Q: What does r2SCAN+rVV10 give for the (10-12) surface plane of hexagonal AsTi [P63/mmc]?
A: The E_vac − EF is 3.65 eV.

Task: estimate the an optimally tuned hybrid (PBE-based) result for rhombohedral Al2Cd2O5 [R3m].
Answer: tuned fraction of short-range exact exchange 33.4 % and mean-square spread of the Wannier orbital chosen for optimal tuning 0.88 Å²

Task: estimate the r2SCANh result for rhombohedral BeMg15O48Sn16 [R3].
Answer: formation energy -2.29 eV atom⁻¹

Q: What does DFT-PBEsol give for monoclinic Hf5N6Sc [C2/m]?
A: The bulk elastic modulus is 273 GPa.

Q: What does DFT-r2SCAN give for trigonal Bi2CaMn2 [P-3m1]?
A: The largest site-resolved magnetic moment is 4.33 Bohr magnetons, the magnetization is 0.00 T and the E(lowest non-FM order) − E(FM) is -206 meV per magnetic atom.
Measurements on it find an ordered moment of 3.85 μB (trigonal CaAl2Si2-type, for Mn, neutron diffraction).

Q: What does DFT-r2SCAN give for the (001) surface of Tb2RhAl4Si2 [I4/mmm]?
A: The E_vac − EF is 2.61 eV.

Task: estimate the DFT-PBEsol result for Hf2InC MAX phase [P63/mmc].
Answer: net spin moment 0.00 μB/atom

Q: What does DFT-r2SCAN give for Zr2NiAs [P21/m]?
A: The modulus of elasticity in shear is 82 GPa and the elastic modulus (E) is 208 GPa.